Computed values

Formula & Symmetry & System & Method & Remark & Result & expt. \\
\hline
Li2Be2GeS & P4mm, tetragonal & - & RPBE & doubtful & mean electronic relative permittivity 9.344 & - \\
8H-SiC & P63mc & - & r2SCAN meta-GGA & - & mean electronic relative permittivity 6.592 & SiC (phase not stated): electronic permittivity 6.7 (approximate) \\
cadmium indium aluminum oxide (CdInAlO4) & R3m, rhombohedral & - & DFT (PBEsol) & doubtful & mean electronic relative permittivity 4.651; long-wavelength refractive index (mean over directions) 2.157 & - \\
zinc-blende BP & - & -3% isotropic strain within the (111) plane & DFT (PBE) & - & mean electronic relative permittivity 9.181; long-wavelength refractive index (mean over directions) 3.030; birefringence (extraordinary less ordinary index) 0.057 & unstrained BP (F-43m): electronic permittivity 7.8 (300 K); unstrained BP (zincblende, F-43m): refractive index 3.1 (300 K) \\
potassium silver sulfide (K5AgS3) & P-62m, hexagonal & - & DFT (PBEsol) & doubtful & mean electronic relative permittivity 4.007; long-wavelength refractive index (mean over directions) 2.002 & - \\
rubidium chloride (RbCl) & Pm-3m, cubic & - & DFT (PBEsol) & - & mean electronic relative permittivity 2.752 & RbCl (Fm-3m): electronic permittivity 2.18 (298 K) \\
c-BN & - & -1.6% isotropic strain within the (001) plane & revPBE+D3(BJ) & - & mean electronic relative permittivity 4.600 & unstrained BN (F-43m): electronic permittivity 4.5 \\
tetragonal BaTiO3 & P4mm, tetragonal & - & DFT (PBEsol) & - & mean electronic relative permittivity 5.909; long-wavelength refractive index (mean over directions) 2.431; birefringence (extraordinary less ordinary index) -0.200 & electronic permittivity 5.76 (approximate, square of visible refractive index 2.4), refractive index 2.365 (at 546 nm), size of the birefringence 0.097 (single crystal, at 450 nm) \\
ScGaSb2 & P3m1 & - & DFT (PBEsol) & doubtful & mean electronic relative permittivity 15.96; long-wavelength refractive index (mean over directions) 3.995 & - \\
stishovite (SiO2) & P42/mnm & - & DFT-LDA & - & mean electronic relative permittivity 3.457; long-wavelength refractive index (mean over directions) 1.859; birefringence (extraordinary less ordinary index) 0.045 & refractive index 1.799 (stishovite, at 589 nm, single value), size of the birefringence 0.027 (stishovite, at 589 nm, uniaxial positive); SiO2 (amorphous): electronic permittivity 2.15 (high-frequency dielectric constant) \\
scandium indium aluminum nitride (Sc4InAlN6) & C2/m, monoclinic & uniaxial strain ε = -1% along [001] & DFT (PBE) & doubtful & mean electronic relative permittivity 9.245; long-wavelength refractive index (mean over directions) 3.041 & - \\
indium gallium nitride (InGaN2) & R-3m, rhombohedral & - & DFT (PBEsol) & doubtful & mean electronic relative permittivity 9.614; long-wavelength refractive index (mean over directions) 3.101 & - \\
GeSiO4 & Cmmm, orthorhombic & at the lattice parameters of SnSiO4 & DFT (PBEsol) & doubtful & mean electronic relative permittivity 4.658; long-wavelength refractive index (mean over directions) 2.158 & - \\
Cu4OS & P-43m, cubic & uniaxial strain ε = +2% along [111] & DFT (PBEsol) & doubtful & mean electronic relative permittivity 9.969; long-wavelength refractive index (mean over directions) 3.157 & - \\
zinc-blende AlSb & - & uniaxial strain ε = +1.5% along [001] & r2SCAN meta-GGA & - & mean electronic relative permittivity 10.18 & unstrained AlSb (zincblende, F-43m): electronic permittivity 10.24 (from refractive index) \\
orthorhombic SiS2 & - & - & DFT (PBE) & - & mean electronic relative permittivity 4.290; long-wavelength refractive index (mean over directions) 2.071 & - \\
AlN & F-43m & on the lattice of GaN & DFT (PBEsol) & - & mean electronic relative permittivity 4.789; long-wavelength refractive index (mean over directions) 2.188; birefringence (extraordinary less ordinary index) 0.000 & unstrained AlN (P63mc): refractive index 2.15 (infrared); unstrained AlN (zinc blende, F-43m): electronic permittivity 4.2 \\
SrCdAsI & Pmm2, orthorhombic & - & DFT (PBEsol) & doubtful & mean electronic relative permittivity 6.160; long-wavelength refractive index (mean over directions) 2.482 & - \\
CdZnSSe & P3m1, trigonal & -0.5% isotropic strain within the (0001) plane & DFT (PBE) & doubtful & mean electronic relative permittivity 6.670; long-wavelength refractive index (mean over directions) 2.583 & - \\
cubic CsO4Cl & F-43m, cubic & uniaxial strain ε = -1% along [110] & DFT (PBE) & - & mean electronic relative permittivity 2.094; long-wavelength refractive index (mean over directions) 1.447 & unstrained CsO4Cl (Pnma): refractive index 1.479 (at 589 nm) \\
alpha-CsCl & - & +1.5% isotropic strain within the (001) plane & DFT (PBE) & - & mean electronic relative permittivity 2.703; long-wavelength refractive index (mean over directions) 1.644; birefringence (extraordinary less ordinary index) -0.003 & unstrained CsCl (Pm-3m): electronic permittivity 2.63 (290 K), refractive index 1.619 (long-wavelength limit, n infinity; eightfold-coordinated structure) \\
magnesium cadmium telluride (MgCd2Te3) & P3m1, trigonal & +1% isotropic strain within the (0001) plane & DFT (PBEsol) & doubtful & mean electronic relative permittivity 7.826 & - \\
rutile GeO2 & P42/mnm, tetragonal & (001) biaxial strain, ε_∥ = +1%, ε_⊥ = 0 & PBE+D3(BJ)-ATM & doubtful & mean electronic relative permittivity 4.621; long-wavelength refractive index (mean over directions) 2.150 & unstrained GeO2 (P42/mnm): electronic permittivity 4.1 (in the basal plane); unstrained GeO2 (tetragonal, rutile, P42/mnm): refractive index 2.05 \\
CuBr-IV & - & (001) biaxial strain, ε_∥ = +2.25%, ε_⊥ = 0 & PBE+D4 & doubtful: a control may not isolate what it is meant to, or may not be quite as described & mean electronic relative permittivity 5.283; long-wavelength refractive index (mean over directions) 2.298 & unstrained CuBr (cubic, F-43m): refractive index 2.164 (at 532 nm); unstrained CuBr (zincblende, F-43m): electronic permittivity 4.08 \\